## D022 NbPd3 (space group I4/mmm), -1% biaxial strain in the (110) plane
r2SCAN+SOC results
theoretical band gap: 0.00 eV

## In2Se (space group P-3m1), -1% biaxial strain in the (11-20) plane
HSEsol results
theoretical band gap: 0.00 eV

## ZrPtCu$_2$ (space group No. 63)
HISS results
theoretical band gap: 0.00 eV

## YPt4CuGa2 (space group P4/mmm)
HSE06 results
theoretical band gap: 0.00 eV

## MgScNS (space group No. 123)
HSE06 results
theoretical band gap: 1.63 eV

## In3AlN4 (space group P-43m)
r2SCAN results
theoretical band gap: 0.84 eV

## K$_2$MgGeSe$_4$ (space group No. 121), (110) biaxial strain, ε = +3.6%
HSE06 results
theoretical band gap: 2.84 eV

## MgLa$_2$HfO$_6$ (space group No. 148), same cell size and shape as MgLa$_2$GeO$_6$
r2SCAN+D3(BJ) results
theoretical band gap: 5.07 eV

## orthorhombic LaScO$_3$ (space group No. 62), -1.2% strain applied along the [010] axis
vdW-DF3-opt1 results
theoretical band gap: 3.99 eV
lab value: unstrained LaScO3 (Pnma): band gap = 6.0 eV (onset of optical conductivity)

## Pt$_2$AuCu$_3$ (space group No. 123)
HSE06 results
theoretical band gap: 0.00 eV

## wurtzite SiGe (space group P63mc), +2.4% biaxial strain in the (0001) plane
M08-HX results
remark: doubtful
theoretical band gap: 2.78 eV
lab value: Si0.5Ge0.5 (alloy, amorphous): optical gap = 1.45 eV (film, hydrogenated a-Si,Ge:H, about 50 at.% Ge, glow discharge, Tauc plot)

## AlSiCN (space group No. 156), (0001) in-plane biaxial strain of +2.4%, no out-of-plane cell relaxation
PBEsol results
theoretical band gap: 3.37 eV

## rhombohedral Bi$_2$Te$_3$ (space group No. 166), +1.5% strain applied along the [11$\bar{2}$0] axis
LDA results
theoretical band gap: 0.29 eV
lab value: unstrained Bi2Te3 (R-3m): band gap = 0.13 eV (298 K)

## TeAsBr (space group P63mc)
DD-r2SCANH results
theoretical band gap: 1.52 eV

## HfRu$_2$Cd (space group No. 123)
HSE06 results
theoretical band gap: 0.00 eV

## B4PSb3 (space group R3m)
HSE06 results
theoretical band gap: 1.06 eV